{"compound": "Zn2Mg5O7", "space_group": "C2/m", "method": "PBE+U+D3", "theoretical widest gap near the Fermi level [eV]": 3.060, "theoretical gap between filled and empty levels [eV]": 3.060}
{"compound": "tetragonal PbTiO3", "space_group": "P4mm", "system": "neutral Pb vacancy, 30-atom cell", "method": "DFT-HSE06", "theoretical widest gap near the Fermi level [eV]": 1.439, "theoretical gap between filled and empty levels [eV]": 1.377}
{"compound": "Ga2AlAsSb2", "space_group": "Imm2", "system": "Si substituting for Al, 1 in 5", "method": "DFT-PBEsol", "theoretical widest gap near the Fermi level [eV]": 0.320, "theoretical gap between filled and empty levels [eV]": 0.000}
{"compound": "Al6N5P", "space_group": "Cm", "method": "DFT-PBEsol", "remark": "doubtful: the k-points may have missed a band edge, or a crossing of bands", "theoretical widest gap near the Fermi level [eV]": 0.842}
{"compound": "Pb3S2Se", "space_group": "Immm", "system": "neutral S vacancy, 30-atom cell", "method": "DFT-PBEsol", "theoretical widest gap near the Fermi level [eV]": 0.234, "theoretical gap between filled and empty levels [eV]": 0.234}
{"compound": "rock-salt zinc oxide", "system": "neutral vacant O site, 54-atom supercell", "method": "HSE06+D3(BJ)-ATM", "theoretical widest gap near the Fermi level [eV]": 1.654, "theoretical gap between filled and empty levels [eV]": 1.654, "measured": "undoped ZnO (phase not stated): band gap 3.37 eV (bulk literature value)"}
{"compound": "GeSi2N4", "space_group": "P21/m", "system": "V substituting for Ge, 1 in 4", "method": "DFT-PBE", "theoretical widest gap near the Fermi level [eV]": 1.212, "theoretical gap between filled and empty levels [eV]": 0.381}
{"compound": "lithium indium oxide (LiInO2)", "space_group": "P4/nmm", "system": "+1.5% biaxial strain in the (001) plane, indexed on the ordered cell", "method": "DFT-PBEsol", "theoretical widest gap near the Fermi level [eV]": 1.226, "theoretical gap between filled and empty levels [eV]": 1.226, "measured": "unstrained LiInO2 (tetragonal, I41/amd): band gap 4.0 eV (powder, UV-vis diffuse reflectance)"}
{"compound": "Sn3Cd2O8", "space_group": "C2/m", "method": "DFT (LDA)", "theoretical widest gap near the Fermi level [eV]": 0.878, "theoretical gap between filled and empty levels [eV]": 0.878}
{"compound": "BaSi6N8", "space_group": "Imm2", "system": "substitutional C impurity at the N site (site 1 of 3), doped with 12.5% carbon", "method": "PBE+D3(BJ)", "theoretical widest gap near the Fermi level [eV]": 1.876, "theoretical gap between filled and empty levels [eV]": 0.463}
{"compound": "ZnMgSe2", "space_group": "P-4m2", "system": "substitutional Fe impurity at the Mg site, 1 of 8 replaced", "method": "DFT-PBE", "theoretical widest gap near the Fermi level [eV]": 0.853, "theoretical gap between filled and empty levels [eV]": 0.212}
{"compound": "Ge5SiN8", "space_group": "I-4", "system": "neutral interstitial O atom, 28-atom supercell", "method": "DFT-HSE06", "theoretical widest gap near the Fermi level [eV]": 3.367, "theoretical gap between filled and empty levels [eV]": 3.367}
{"compound": "Ga2AlIn3P6", "space_group": "P31m", "method": "PBE+D3", "theoretical widest gap near the Fermi level [eV]": 0.980, "theoretical gap between filled and empty levels [eV]": 0.980}
{"compound": "GeSi2", "space_group": "P-3m1", "system": "substitutional Sb impurity at the Ge site, 1 of 8 replaced", "method": "DFT-PBE", "theoretical widest gap near the Fermi level [eV]": 0.515, "theoretical gap between filled and empty levels [eV]": 0.000}
{"compound": "Sn3HfO8", "space_group": "C2/m", "system": "neutral vacant O site (site 3 of 3), 36-atom supercell", "method": "HSE06@PBE", "theoretical widest gap near the Fermi level [eV]": 2.582, "theoretical gap between filled and empty levels [eV]": 2.582}
{"compound": "AlInN2", "space_group": "R3m", "system": "neutral Al-on-In antisite, 28-atom cell", "method": "HSE06@PBE", "theoretical widest gap near the Fermi level [eV]": 2.173, "theoretical gap between filled and empty levels [eV]": 2.173, "measured": "Al0.5In0.5N (alloy, wurtzite, P63mc): optical gap 2.56 eV (film, sputtered on sapphire, degenerate n-type 10^20-10^21 cm-3, Burstein-Moss shifted)"}
{"compound": "MoWS3Se", "space_group": "Cm", "method": "PBE0@PBE", "theoretical widest gap near the Fermi level [eV]": 1.876, "theoretical gap between filled and empty levels [eV]": 1.876}
{"compound": "AlInSb2", "space_group": "P3m1", "system": "neutral vacant In site, 36-atom supercell", "method": "DFT-r2SCAN", "theoretical widest gap near the Fermi level [eV]": 0.594, "theoretical gap between filled and empty levels [eV]": 0.000}
{"compound": "Ge2STe", "space_group": "Cm", "system": "neutral Ge vacancy (site 1 of 2), 36-atom cell", "method": "DFT-PBE", "theoretical widest gap near the Fermi level [eV]": 0.590, "theoretical gap between filled and empty levels [eV]": 0.000}
{"compound": "CdZn3S2Se2", "space_group": "P3m1", "system": "neutral Se vacancy (next to 3 Cd and 1 Zn), 32-atom cell", "method": "HSE06@PBE", "theoretical widest gap near the Fermi level [eV]": 2.352, "theoretical gap between filled and empty levels [eV]": 2.352}
{"compound": "YAlO3", "space_group": "R32", "system": "neutral Y-on-Al antisite, 40-atom cell", "method": "HSE06@PBE", "theoretical widest gap near the Fermi level [eV]": 6.135, "theoretical gap between filled and empty levels [eV]": 6.135}
{"compound": "ZrSiC2", "space_group": "R3m", "method": "BLYP", "theoretical widest gap near the Fermi level [eV]": 1.075, "theoretical gap between filled and empty levels [eV]": 1.075}
{"compound": "SiGe", "space_group": "P1", "method": "HSE06@PBE", "theoretical widest gap near the Fermi level [eV]": 1.067, "theoretical gap between filled and empty levels [eV]": 1.067, "measured": "Si0.5Ge0.5 (alloy, amorphous): optical gap 1.45 eV (film, hydrogenated a-Si,Ge:H, about 50 at.% Ge, glow discharge, Tauc plot)"}
{"compound": "Hf2ZrS3Se3", "system": "neutral Zr-on-Hf antisite (next to 5 S and 1 Se) in a sheet, 27-atom cell", "method": "DFT-HSE06", "theoretical widest gap near the Fermi level [eV]": 1.381, "theoretical gap between filled and empty levels [eV]": 1.381}